Calculated properties

CaRh2Si2 in I4/mmm, (103) surface
functional: PBEsol
work function: 4.04 eV

HgCdZn2S4 in I-42m, #121
functional: r²SCAN
density-of-states mass of the electrons: 0.15 mₑ
density-of-states mass of the holes: 1.38 mₑ
electrons' least distance to the next band, among the states near their edge: 2.47 eV
electron mass in the lightest direction: 0.16 mₑ
electron mass in the heaviest direction: 0.17 mₑ
distance from the electrons' edge to the other spin's: 0.00 eV

Ba2Ge in P-62m, #189
functional: r²SCAN
formation energy: -0.60 eV per atom

BaCu3Te3 in P63/m, #176
functional: r2SCAN+rVV10
net magnetic moment: 0.00 μB per atom

Ti3O3N2 in Cmcm
functional: r2SCAN, Reuss's bound at 300 K
Reuss bulk modulus at 300 K by r2SCAN: 187.1 GPa

Cu3VTe4 (copper vanadium telluride) in I-4c2, #120
functional: r²SCAN
net magnetic moment: 0.00 μB per atom

CrF2 (chromous fluoride) in Pbca, #61
functional: HSE06
free path beyond which half of the heat is carried at 300 K by the Boltzmann equation in HSE06: 6.9 nm
share of the heat-carrying phonons' scattering that is by four-phonon collisions at 300 K by the Boltzmann equation in HSE06: 17.4 %

Nb2MoSe in P42/nbc, #133, (110) surface plane
functional: r²SCAN
work function: 3.85 eV

Ga5As5H5I2BrCl2 in Pmn21
functional: HSE06+D3
formation energy: -0.41 eV per atom

Zn4InO5(NO3) in P21, #4, carriers: electrons
functional: HSE06 with spin-orbit coupling where it matters
mean electron effective mass: 0.55 electron masses

LiTaFe2Si2 in P-3m1, #164, (0001) surface plane
functional: r²SCAN
surface energy: 0.73 J/m²

Ra3Ba4AcCoHf7O24 in P3, #143
functional: r²SCAN
volume: 14.8 Å³ per atom

Sn6ON7 in R3m
functional: r2SCAN, for the best-conducting or the mean polarisation
photon energy at which transitions between bands give an ε2 of 1 for the best-conducting or the mean polarisation: 0.53 eV
energy of the lowest plasmon for the best-conducting or the mean polarisation: 1.26 eV

Ba6Ag2Zn in Fmmm, #69
functional: r2SCAN+rVV10
net magnetic moment: 0.00 μB per atom

C40 niobium digermanide, spin-orbit: if heavy
functional: isotropic Eliashberg theory in r2SCAN
superconducting temperature by isotropic Eliashberg theory: 7.1 K
measured: superconducting temperature = 2 K (roughly, by heat capacity, on a single crystal)

HfTiN2 in P63/mmc, spin-orbit: if heavy
functional: Ziman's formula (on r2SCAN's electron-phonon coupling, with PBEsol's spin-orbit correction)
rise of the phonon-limited resistivity with temperature at 300 K in r2SCAN, with any correction for spin-orbit coupling: 0.431 % per K

BaPb2F6 in Immm
functional: r2SCAN+rVV10
density: 6.87 g/cm³
energy above competing phases: 12 meV/atom
cohesive energy: 4.62 eV/atom

zero-dimensional perovskite Cs4SnBr6
functional: HSE06
theoretical band gap: 4.12 eV

Lu2CrSbO7 in P4122, #91
functional: r2SCAN+U
bulk modulus: 192 GPa

Ru2FeSi in Fm-3m, #225, (111) surface plane
functional: r²SCAN
surface energy: 3.00 J/m²

Zn2GeSe4 in I-42m, #121, wavelength: 1550
functional: crystal optics for second-harmonic generation (r2SCAN+rVV10's bands, shifted to HSE06's gap)
birefringence at 1550 nm: 0.056
shortest phase-matched harmonic: 916 nm

Al3Ge10P3 in Pmm2, #25
functional: r2SCAN+rVV10
bulk modulus: 80 GPa

Ta2V3Si in P63/mmc, #194, (10-13) surface plane
functional: r²SCAN
surface energy: 2.87 J/m²

SnGeSe2 in Pmn21
functional: HSE06
theoretical band gap: 0.85 eV

Li2CaYPd2PbBi in P-4m2, #115
functional: r2SCAN+rVV10
volume: 19.9 Å³ per atom

Ti4C2ON in R-3m
functional: Meep, on r2SCAN
wire grid's extinction ratio at 365 nm: 24.6 dB
wire grid's transmittance at 365 nm: 66 %

CsPt2As3 in R-3m, #166
functional: r²SCAN
net magnetic moment: 0.00 μB per atom

SrThV2O8 in I-4, #82, temperature: 300
functional: Boltzmann equation in PET-MAD, on a structure that the potential relaxed and DFT didn't
mean lattice thermal conductivity at 300 K by the Boltzmann equation in a learned potential: 4.19 W/(m K)
lattice thermal conductivity in its best direction at 300 K by the Boltzmann equation in a learned potential: 4.65 W/(m K)
lattice thermal conductivity in its worst direction at 300 K by the Boltzmann equation in a learned potential: 3.27 W/(m K)
ratio of the best direction's lattice thermal conductivity to the worst's at 300 K by the Boltzmann equation in a learned potential: 1.42
mean lattice thermal conductivity with one isotope of each element at 300 K by the Boltzmann equation in a learned potential: 4.19 W/(m K)
mean width of the phonons, as a share of their frequency, at 300 K by the Boltzmann equation in a learned potential: 1.84 %

NaHoS2 in R-3m, #166
functional: r2SCAN+rVV10
remark: 4f moments left out
net magnetic moment: 0.00 μB per atom

Rb2Si2O5 in C2/c
functional: HSE06
theoretical least direct gap: 6.42 eV
theoretical band gap with spin-orbit coupling: 6.42 eV

KCuO2 (potassium cuprate(III)) in P4/mbm, #127
functional: r2SCAN+U
lattice thermal conductivity along a at 300 K by the Boltzmann equation in r2SCAN+U: 3.13 W/(m K)
lattice thermal conductivity along b at 300 K by the Boltzmann equation in r2SCAN+U: 3.13 W/(m K)
lattice thermal conductivity along c at 300 K by the Boltzmann equation in r2SCAN+U: 31.13 W/(m K)
lattice thermal conductivity in its best direction at 300 K by the Boltzmann equation in r2SCAN+U: 31.13 W/(m K)
free path beyond which half of the heat is carried at 300 K by the Boltzmann equation in r2SCAN+U: 12.9 nm
mean lattice thermal conductivity with one isotope of each element at 300 K by the Boltzmann equation in r2SCAN+U: 12.65 W/(m K)

Pb2CoMnO6 in R3, #146
functional: r2SCAN+U
density: 8.58 g/cm³
energy above competing phases: 110 meV/atom